First-principles data

* hafnium gallium antimonide Hf3Ga2Sb (space group Pbcm, No. 57): DFT (r2SCAN) shear modulus μ 72 GPa, modulus of elasticity in tension 183 GPa
* M'-type TaLuO4: DFT (r2SCAN) volume 11.9 Å³/atom; vs expt.: volume 11.92 Å³/atom (diffraction)